DFT results

Q: What does r²SCAN give for monoclinic Pb<sub>5</sub>Bi<sub>2</sub>S<sub>8</sub> [No. 12]?
A: The atomic volume is 26.8 Å^3/atom.

Q: What does PBEsol give for the (11-22) surface of Ti9C2N4 [P-3c1]?
A: The surface energy σ is 2.64 J/m2.

Task: estimate the r2SCAN+rVV10 result for a neutral N vacancy in Zn2SnSiN4 [Pmn21] (N-rich).
Answer: ΔE<sub>f</sub> 2.90 eV

Task: estimate the r2SCAN+rVV10 result for hexagonal RbYTe<sub>2</sub>(10-11) surface [No. 194].
Answer: surface energy σ 0.53 J/m2

Experiment gives Ga0.25Al0.75N (alloy, wurtzite, P63mc) a band gap of 5.25 eV (film, 300 K, deep-UV photoluminescence).
Q: What does HSE06 give for monoclinic ordered Ga<sub>0.25</sub>Al<sub>0.75</sub>N [No. 6]?
A: The calculated bandgap is 4.96 eV.

Task: estimate the r²SCAN result for monoclinic Ca<sub>7</sub>NbSi<sub>2</sub>N<sub>9</sub>(13-2) surface [No. 11].
Answer: surface energy σ 1.14 J/m2

Q: What does r2SCAN, against HSE06's band edges give for silver at an interstitial site (Ag<sub>i</sub>) in tetragonal Ca<sub>3</sub>Ta<sub>2</sub>O<sub>8</sub> [No. 88]?
A: The donor level below the CBM is 1.24 eV, the acceptor energy level E<sub>A</sub> measured from the top of the valence band is 4.75 eV and the depth of the deepest CTL from the closest band edge is 1.24 eV.

Task: estimate the r²SCAN result for tetragonal ZnIn<sub>2</sub>GeN<sub>4</sub> [No. 121].
Answer: ρ<sub>calc</sub> 6.57 g cm⁻³, formation energy ΔE<sub>cp</sub> relative to the most competing phases 47 meV per atom and energy of cohesion 3.83 eV per atom

Task: estimate the r2SCAN+rVV10 result for tetragonal ordered ZnSe<sub>0.5</sub>S<sub>0.5</sub>(100) surface [No. 115].
Answer: EA (semi-local DFT) 3.89 eV and semilocal ionization energy 6.06 eV

Task: estimate the r²SCAN result for hexagonal ScNi<sub>2</sub>Ga(10-12) surface [No. 194] (no spin).
Answer: electron work function 3.88 eV

Task: estimate the r²SCAN result for Ta2CrRu [Fm-3m].
Answer: net magnetization 0.00 μB per atom

Task: estimate the HSE06 result for cubic PoO<sub>2</sub> [No. 225].
Answer: net magnetization 0.00 μB per atom

Task: estimate the r2SCAN+rVV10 result for monoclinic Y<sub>2</sub>Pd<sub>6</sub>Al [No. 12].
Answer: elongation ratio of the Wulff shape 1.01, equilibrium morphology flatness 1.274, surface area fraction of the dominant form on the equilibrium crystal shape 26 %, Wulff-shape surface energy Σγ_hkl A<sub>hkl</sub>/ΣA_hkl 1.64 J/m2, E<sub>form</sub> (5 nm NP) -0.645 eV per atom and ECS sphericity 0.94

Task: estimate the r²SCAN result for orthorhombic ordered VTe<sub>0.0625</sub>Se<sub>0.9375</sub> [No. 42].
Answer: compression modulus 83 GPa

Q: What does r²SCAN give for PbZrF6 [C2/m]?
A: The net magnetization is 0.00 μB per atom.

Q: What does the study of a defect (r2SCAN, against HSE06's band edges) give for nickel at an interstitial site (Ni<sub>i</sub>) in wolframite-type MgMoO<sub>4</sub>?
A: The defect formation energy at mid-gap under the most favorable growth conditions is -0.95 eV and the interstitial E<sub>f</sub> at E<sub>F</sub> = E<sub>g</sub>/2 (elemental chemical potential) is -0.95 eV.

Task: estimate the r²SCAN result for triclinic CuHf<sub>15</sub>O<sub>32</sub>(01-2) surface [No. 1].
Answer: surface energy σ 1.21 J/m2

Task: estimate the PBEsol+U+V (U and V by linear response) result for VO<sub>2</sub>(B) (element: V).
Answer: PBEsol+U+V max. site moment 0.86 Bohr magnetons

Task: estimate the PBE0 result for Mg8Sc15VO32 [R-3m].
Answer: formation enthalpy -3.41 eV per atom

Task: estimate the learned potential, on a structure that it relaxed and DFT didn't result for the (111) surface of Y2V2O7 [Fd-3m] (slab: large).
Answer: S adsorption energy from a machine-learned potential (geometry optimized with that potential, not DFT) 0.28 eV

Task: estimate the r²SCAN result for tetragonal Mg<sub>2</sub>Zr<sub>2</sub>Ag [No. 139].
Answer: net magnetization 0.00 μB per atom

Q: What does G0W0 from r2SCAN (with r2SCAN's spin-orbit coupling added) give for sodalite-type Ca<sub>4</sub>Al<sub>6</sub>O<sub>12</sub>Te?
A: The calculated min. direct gap (G0W0, incl. SOC) is 5.30 eV and the lowest direct bandgap relative to the fundamental bandgap (one-shot GW with spin-orbit interaction) is 0.00 eV.

Q: What does r²SCAN give for monoclinic Ba<sub>3</sub>Si<sub>4</sub>P<sub>6</sub> [No. 11]?
A: The ρ<sub>calc</sub> is 3.73 g cm⁻³, the formation energy ΔE<sub>cp</sub> relative to the most competing phases is -1 meV per atom and the energy of cohesion is 4.29 eV per atom.

Q: What does PBEsol give for a dilute Cr impurity in orthorhombic Zr<sub>2</sub>TiN [No. 71]?
A: The enthalpy of dissolution per Cr atom is 1.12 eV, the solution energy of Cr referenced to its chemical potential at saturation is 1.22 eV and the volume change per Cr solute atom is -4.6 Å^3.

Task: estimate the r²SCAN result for rhombohedral MgGa<sub>2</sub>As<sub>2</sub> [No. 166].
Answer: net magnetization 0.00 μB per atom

Measurements on PtBi2 (Pa-3) find a density of 13.526 g/cm³ (pyrite, 298 K).
Task: estimate the r²SCAN result for pyrite-type PtBi<sub>2</sub>.
Answer: ρ<sub>calc</sub> 13.13 g cm⁻³, formation energy ΔE<sub>cp</sub> relative to the most competing phases 13 meV per atom, energy of cohesion 3.68 eV per atom and density of states at the Fermi energy 0.28 per eV per atom

Q: What does r²SCAN give for carbon at an interstitial site (C<sub>i</sub>) in orthorhombic Fe<sub>5</sub>Ga [No. 65]?
A: The binding energy (BE) of one additional C atom is -0.88 eV, the volume change on inserting one C atom is 6.1 Å^3 and the change in the cell's net magnetic moment due to a single carbon interstitial is -1.92 Bohr magnetons.

Task: estimate the r²SCAN result for rhombohedral Zr<sub>2</sub>CN [No. 166].
Answer: atomic volume 12.6 Å^3/atom

Q: What does r²SCAN give for the (10-10) surface of Sc6As2S [P-62m] (remark: on (10−10), with the saddle 0.37 eV below the gas)?
A: The dissociative adsorption barrier of gas-phase NH<sub>3</sub> (r2SCAN) is 0.00 eV.

Task: estimate the r²SCAN result for tetragonal TaAs [No. 109].
Answer: surface energy of the most stable facet and termination 1.80 J/m2

Q: What does r²SCAN give for tetragonal FeAl<sub>3</sub> [No. 136]?
A: The calculated bandgap is 0.28 eV.

Q: What does r2SCAN+rVV10 give for KTl3Se2 [C2/m]?
A: The compression modulus is 20 GPa.